At the LDA level, substitutional antimony on the selenium site (SbSe) (site 6 of 6) in trigonal W3MoS2Se6 in P3m1 (5.56% Sb doping) shows a calculated width of the largest electronic gap close to E_F of 0.275 eV and a calculated HOMO-LUMO gap of 0.000 eV. According to r2SCAN, substitutional sulfur on the nitrogen site (SN) (next to 1 In and 3 Sc) in orthorhombic ScInN2 in Pmn21 (1 in every 16 substituted) has a calculated width of the largest electronic gap close to E_F of 1.767 eV and a calculated HOMO-LUMO gap of 0.000 eV. At the r2SCAN+D3(BJ) level, a neutral vacancy on the antimony sublattice (VSb) (site 2 of 2) in monoclinic Sb6Se2Te7 in C2/m (30 atoms/cell) shows a calculated width of the largest electronic gap close to E_F of 0.313 eV and a calculated HOMO-LUMO gap of 0.000 eV. According to HSE06, GaAl3O6 in R3 has a calculated width of the largest electronic gap close to E_F of 6.728 eV and a calculated HOMO-LUMO gap of 6.728 eV. Experimentally, GaAl3O6 (alloy, R-3c) has a band gap of 7.88 eV (film, XPS energy-loss onset). At the HSE06@PBE level, the neutral oxygen self-interstitial (O_i) in tetragonal GeO2 (-0.5% biaxial strain in the (001) plane, 24-atom supercell) shows a calculated width of the largest electronic gap close to E_F of 3.527 eV and a calculated HOMO-LUMO gap of 3.527 eV. As measured, undoped GeO2 (rutile, P42/mnm) has a band gap of 4.68 eV (10 K, optical absorption). According to PBEsol, tetragonal Ga2AlSb3 in I-4m2 (biaxially strained by -1% in the (001) plane) has a calculated width of the largest electronic gap close to E_F of 0.416 eV and a calculated HOMO-LUMO gap of 0.416 eV. At the PBE0 level, tetragonal ZnTe in I-4m2 (biaxially strained by -1% in the (001) plane) shows a calculated width of the largest electronic gap close to E_F of 2.820 eV and a calculated HOMO-LUMO gap of 2.820 eV. Experimentally, unstrained ZnTe (F-43m) has a band gap of 2.26 eV. At the SCAN level, substitutional silicon on the gallium site (SiGa) in trigonal GaAl2P3 in P3m1 (1 in every 4 substituted) shows a calculated width of the largest electronic gap close to E_F of 1.692 eV and a calculated HOMO-LUMO gap of 0.000 eV.